PET-OMat-S (machine-learned potential) gives MnCoAgGe (F-43m) an enthalpy of formation of 0.19 eV/atom.
PBE gives Li2TaVO6 (R3) an enthalpy of formation of -2.50 eV/atom.
SevenNet-l3i5+D3(BJ) (machine-learned potential) predicts that LuTaO4 (P-4m2) has an enthalpy of formation of -3.17 eV/atom.
LDA predicts that Al3PAs2 (P3m1) (remark: doubtful: it includes the strain energy of another functional's geometry) has an enthalpy of formation of -0.51 eV/atom.
PBE+D3(BJ) gives AuAlS3 (Cc) (remark: doubtful: it includes the strain energy of another functional's geometry) an enthalpy of formation of -0.46 eV/atom.
PBE+D3(BJ) predicts that ordered SnS1.75Se0.25 (Pm) has an enthalpy of formation of -0.51 eV/atom.
r2SCAN predicts that ordered Sc0.5In0.5N (R-3m) has an enthalpy of formation of -1.05 eV/atom.
PET-OMat-S (machine-learned potential) predicts that Cu2Al2SSe3 (C2) has an enthalpy of formation of -0.67 eV/atom.
LDA predicts that AuGaH4 (Cmmm) (remark: doubtful: it includes the strain energy of another functional's geometry) has an enthalpy of formation of 0.22 eV/atom.
r2SCAN+D3(BJ) predicts that VReS2Te2 (P-6m2) (remark: doubtful: it includes the strain energy of another functional's geometry) has an enthalpy of formation of -0.34 eV/atom.
PET-OMat-S (machine-learned potential) gives AgCuNiSn (F-43m) an enthalpy of formation of 0.14 eV/atom.
PBE predicts that GeSi14C (P3m1) (remark: doubtful: it includes the strain energy of another functional's geometry) has an enthalpy of formation of 0.15 eV/atom.
PBEsol gives YTaO4 (P21) an enthalpy of formation of -3.31 eV/atom. As measured, YTaO4 (M' monoclinic, P2/c) has a formation enthalpy of -2067 kJ/mol, or -3.571 eV/atom (powder, 298 K, oxide melt solution calorimetry with literature oxide enthalpies).
AM05 predicts that GeSb2SeTe3 (Imm2) (remark: doubtful: it includes the strain energy of another functional's geometry) has an enthalpy of formation of -0.03 eV/atom.
PBE+D3 gives CdHgZnTe3 (P3m1) (remark: doubtful: it includes the strain energy of another functional's geometry) an enthalpy of formation of -0.29 eV/atom.
LDA predicts that w-BN (P63mc) (remark: doubtful: it includes the strain energy of another functional's geometry) has an enthalpy of formation of -1.57 eV/atom. Experimentally, it has a formation enthalpy of -262 kJ/mol (w-BN (wurtzitic), 298 K, derived from measured w-BN to h-BN transformation enthalpy, differential scanning calorimetry).